DFT results

- InNi₆As in P4/mmm, no. 123: MACE-MPA-0 (machine-learned potential) (remark: without LO-TO splitting) highest optical phonon frequency at Γ 241 cm⁻¹
- GaAgSSe, two-dimensional (2D) nanosheet, constrained to the InGaSSe lattice: BLYP (remark: doubtful) work function Φ 5.2 eV
- CaF2-type cobalt disilicide, (001) in-plane biaxial strain of +1.5%: LDA (VWN) electronic density of states near the Fermi level (within about 0.2 eV) 0.357 states/eV per atom, Fermi-surface average of v_F 7.224 10⁵ m/s
- CuPt-ordered InGaP2 in R3m, -1.2% biaxial strain in the (10-10) plane: PBE calculated lowest direct bandgap 0.555 eV [observed: unstrained Ga0.5In0.5P (CuPt-ordered, R3m): band gap 1.85 eV (298 K, ordered alloy, smallest gap observed)]
- rutile (titanium dioxide), +1% (001) biaxial strain, out-of-plane dimension fixed: PBEsol mean nearest-neighbor separation 1.948 Å, minimum first-shell coordination distance d_min of Ti 1.948 Å, maximum first-shell bond length around titanium 2.003 Å
- NbTaCs₂O₆ in Fm-3m, no. 225: MACE-MPA-0 (machine-learned potential) cell volume per atom 14 Å³/atom
- MnCrO₄ in Cmmm, no. 65, at 5 gigapascals: PBEsol cell volume per atom 9 Å³/atom [observed: MnCrO4 (Cmcm) at ambient pressure: volume 12.84 Å³/atom (298 K, diffraction)]
- NaCuO in I4/mmm: PBEsol calculated lowest direct bandgap 1.419 eV
- HgSiSb2 in R3m, at 1.5 GPa: PBE electronic density of states near the Fermi level (within about 0.2 eV) 0.353 states/eV per atom
- Nb₂Hf₃CN₄ in R-3m, no. 166, shear strain of +5.4% between the [1-100] and [0001] directions: PBEsol calculated electronic band gap 0.0 eV
- ordered Mg₀.₃₇₅Zn₀.₆₂₅O in Pm, no. 6, ε_[001] = +1%, uniaxial: PBE m_e* 0.24 m₀
- SRO (SrRuO₃) in P4/mbm, no. 127: PBE magnetization M 0.3 μB per atom [observed: SrRuO3 (perovskite): saturation moment per atom 0.32 μB (approximate, ground state)]
- titanium monoselenide (TiSe) in Pm-3m, no. 221: PBEsol calculated electronic band gap 0.0 eV
- MoSSe in P3m1, no. 156: PBE+D3(BJ) ρ 6.199 g cm⁻³, mean nearest-neighbor separation 2.454 Å, lattice constant a 3.211 Å, cell length c 24.83 Å, ⟨d_NN⟩ (Mo site, 6-fold coordination) 2.464 Å [observed: MoSSe (P3m1): a = 3.25 Å (film, 1 layer, 13 K, STM height profile)]
- PdTaNbSe6, sheet: LDA electronic density of states near the Fermi level (within about 0.2 eV) 0.189 states/eV per atom
- orthorhombic perovskite lanthanum manganite: r²SCAN lattice constant a 5.537 Å, cell parameter along the b axis 7.840 Å, cell length c 5.539 Å, ρ 6.681 g cm⁻³, mean nearest-neighbor separation 2.077 Å, minimum first-shell coordination distance d_min of La 2.418 Å [observed: a = 5.539 Å (orthorhombic perovskite, powder, a, setting, neutron PDF refinement, on the paper's own axes), density 6.57 g/cm³]